Computed values

chalcopyrite BCuS2; an optimally tuned hybrid with spin-orbit coupling; calculated bandgap: 2.94 eV [experiment: band gap 3.61 eV (powder, UV-Vis diffuse reflectance)]
Cu2Si3Zr2 [No. 129], (103) slab; r2SCAN; WF: 3.82 eV
Ni2RhZr [No. 63], (041) slab; r2SCAN; WF: 4.43 eV
AsGeKO5 [No. 64]; r2SCAN; calculated direct band gap: 2.17 eV
GeNbPt [No. 62], (112) slab; r2SCAN; WF: 4.78 eV
Al2Fe3W [No. 65]; r2SCAN; shear modulus μ: 141 GPa; Young's modulus: 335 GPa
BiIn3Te2 [No. 139], C_i; r2SCAN+rVV10; binding energy of a single interstitial C atom: -3.31 eV; ΔV on adding one C atom: 11.6 Å^3; M_tot(host cell + one C atom) − M_tot(host cell): 0.00 μB
BiPdS [No. 198]; r2SCAN; heat of formation: -0.40 eV/atom
C3NaTa2 [No. 164]; r2SCAN; shear modulus μ: 87 GPa; Young's modulus: 218 GPa
Hf3Ge [P42/n]; r2SCAN+rVV10; heat of formation: -0.54 eV/atom
C2TaZr2 [No. 15]; r2SCAN; D_calc: 8.71 g/cm^3; decomposition energy ΔEd (compound minus competing phases): 48 meV atom⁻¹; cohesive energy: 7.73 eV/atom; density of states at the Fermi level: 0.32 per eV per atom
GeMg2P4Sn [No. 82]; r2SCAN; D_calc: 3.22 g/cm^3; decomposition energy ΔEd (compound minus competing phases): 7 meV atom⁻¹; cohesive energy: 3.42 eV/atom
MgO5V2 [No. 63]; r2SCAN+U; B0: 111 GPa
ZrNiIr [Imma]; PBEsol; shear modulus μ: 102 GPa; Young's modulus: 266 GPa
Ca7NiO32Sr24 [No. 160]; PBE0; D_calc: 4.67 g/cm^3; decomposition energy ΔEd (compound minus competing phases): 47 meV atom⁻¹
AuLa3Si3 [No. 12]; r2SCAN; volume: 24.9 Å³/atom
magnesium tetraboride [No. 62]; r2SCAN; volume: 8.9 Å³/atom [experiment: volume 9.04 Å³/atom (diffraction)]
NdPt2AlSi [P4/nmm], (201) surface; r2SCAN; WF: 3.64 eV
TaNb2W2 [Cmcm]; r2SCAN; volume: 17.0 Å³/atom
LiHfON [P4/mmm]; r2SCAN+rVV10; shear modulus μ: 166 GPa; Young's modulus: 399 GPa
α-calcium nitride, NSP calculation; r2SCAN; calculated direct band gap: 1.59 eV [experiment: Ca3N2 (α, anti-bixbyite, Ia-3): band gap 1.55 eV]
Ge2MnRh4 [No. 166], (0001) slab; r2SCAN; WF: 4.24 eV
ordered Bi2Se0.5S2.5 [No. 12]; a fit to the RPA's screening (on r2SCAN's bands); range-separation parameter of the model dielectric function: 1.16 Å⁻¹
Ba7O2Sb3 [No. 139]; r2SCAN; D_calc: 5.44 g/cm^3; decomposition energy ΔEd (compound minus competing phases): 29 meV atom⁻¹; cohesive energy: 4.07 eV/atom; density of states at the Fermi level: 0.39 per eV per atom